With HSE06 hybrid DFT, we obtain for Al2VTi5C4 (space group P3m1, trigonal) a calculated band gap of 0.00 eV.

Calculations on PtW2Ti (space group Ama2, orthorhombic) with GGA-PBEsol yield a calculated band gap of 0.00 eV.

Calculations on CaNaAs (space group F-43m, cubic) with MN15 yield a calculated band gap of 3.25 eV.

With HSEsol, we obtain for Na2CuTaS4 (space group I-42m) a calculated band gap of 2.14 eV.

Calculations on V2ScYO8 (space group I-4, tetragonal) (+1.5% biaxial strain in the (001) plane) with HSE06 hybrid DFT yield a calculated band gap of 4.05 eV.

With HSE06 hybrid DFT, we obtain for HgMgF4 (space group P4/mmm, tetragonal) a calculated band gap of 4.10 eV.

With GGA-PBEsol, we obtain for Ni3Ca2 (space group P-3m1, trigonal) (on the lattice of Sr2Ni3) a calculated band gap of 0.00 eV.

Calculations on AlLaSb2S6 (space group R3m, rhombohedral) with rVV10 yield a calculated band gap of 0.83 eV.

With HSE06 hybrid DFT, we obtain for ZnCdMg2O4 (space group P-4m2, tetragonal) (at 4 GPa) a calculated band gap of 2.99 eV.

Calculations on Pt3Cu (space group P4/mmm, tetragonal) with PBEsol+SOC yield a calculated band gap of 0.00 eV.

Calculations on AuAg3Se2 (space group R32, rhombohedral) (+2% uniaxial strain along [11-20]) with optB86b-vdW yield a calculated band gap of 0.00 eV. When unstrained AuAg3Se2 (I4132) is measured, the band gap is 0.9 eV (powder, diffuse reflectance).

Calculations on K3FrBr4 (space group Cmmm, orthorhombic) with r2SCAN meta-GGA yield a calculated band gap of 4.67 eV.

Calculations on PdZr2Hf (space group P4/mmm, tetragonal) with HISS yield a calculated band gap of 0.00 eV.

With r2SCAN meta-GGA, we obtain for CoRu2Ta (space group P4/mmm, tetragonal) a calculated band gap of 0.00 eV.

With r²SCAN0, we obtain for AlInO3 (space group R3m, rhombohedral) (-2.4% biaxial strain in the (11-20) plane) a calculated band gap of 5.15 eV.

Calculations on AgNbO3 (space group P4mm) with GGA-PBEsol yield a calculated band gap of 1.44 eV. As measured, AgNbO3 (perovskite) has a band gap of 2.8 eV.

With B3PW91, we obtain for cubic Rb2SiF6 a calculated band gap of 9.77 eV.

With HSE06+D3(BJ), we obtain for Bi3AsS3Te3 (space group Pm) (on the lattice of Bi3SbS3Te3) a calculated band gap of 0.49 eV.

Calculations on CuPdLa2 (space group Amm2, orthorhombic) with HSEsol yield a calculated band gap of 0.00 eV.

Calculations on GeSi10C (space group P3m1, trigonal) (+0.75% biaxial strain in the (11-20) plane) with optB86b-vdW yield a calculated band gap of 0.00 eV.

Calculations on Al2Ag6Ca3Sr (space group R3m, rhombohedral) with HSE06 hybrid DFT yield a calculated band gap of 0.00 eV.

With LAK, we obtain for CdHg4STe4 (space group Imm2) (on the lattice of MgHg4STe4) a calculated band gap of 0.00 eV.

Calculations on Ba3Se2Te (space group P-3m1, trigonal) (on the lattice of Pb3Se2Te) with r2SCAN meta-GGA yield a calculated band gap of 1.54 eV.

With DD-r²SCANH, we obtain for Be2CdS2Se (space group Imm2, orthorhombic) (+1.6% uniaxial strain along [100], other dimensions held) a calculated band gap of 3.38 eV.